Calculated properties

At the r2SCAN level, MoCrSi2 [P21] shows a lattice parameter a of 4.721 Å, a lattice constant b of 4.733 Å, a length of lattice vector c of 4.722 Å, a D$_{calc}$ of 6.426 g cm⁻³, an average distance from each atom to its closest neighbor of 2.363 Å and a β (conventional cell) of 90.71 °. At the revTPSS level, Al$_2$In$_2$P$_2$AsSb [Pm] shows a volume of 26 Å³ per atom. According to LDA, an antimony atom occupying a niobium lattice site (Sb$_\text{Nb}$) (site 3 of 3) in TaNb$_3$N$_4$ [Pmm2] (dopant: Sb, 16.7%) has a lattice parameter a of 2.938 Å, a lattice constant b of 5.776 Å, a length of lattice vector c of 5.091 Å, an average of the 6 shortest interatomic distances from the doping site of 2.352 Å and a lattice volume change on a per-atom basis of 2.838 %. At the PBEsol level, BaSi (barium monosilicide) [Cmcm] shows an E$_{form}$ of -0.5 eV atom⁻¹. When it is measured, the formation enthalpy is -100.2 kJ/mol (powder, Knudsen effusion vapour pressures).